GGA-PBEsol run on MgZrNi2 in P4/mmm, No. 123, P4/mmm ordered phase, 33% dissimilar pairs finished: volume per atom = 15.3 Å³/atom
GGA-PBEsol run on SrCaPd2Sn4Si2 in C2, No. 5 finished: volume per atom = 22.9 Å³/atom
r²SCAN run on Hf3B4 in Immm, No. 71, under 5 GPa pressure finished: volume per atom = 11.4 Å³/atom
PET-OMat-S (machine-learned potential) run on Hf4TiTa in Amm2, No. 38 finished: volume per atom = 20.8 Å³/atom
MACE-MPA-0 (machine-learned potential) run on AlGa in R-3m, No. 166 finished: volume per atom = 17.3 Å³/atom
r2SCAN+D3(BJ) run on SbSeI in Pnma finished: volume per atom = 32.1 Å³/atom [lab value: volume 31.15 Å³/atom (diffraction)]
GGA-PBEsol run on FeCu2Al4 in R-3m, No. 166 finished: volume per atom = 13.5 Å³/atom
GGA-PBEsol run on B2 CoGa, +2.4% [001] uniaxial strain finished: volume per atom = 11.5 Å³/atom [lab value: unstrained CoGa (Pm-3m): volume 11.98 Å³/atom (diffraction)]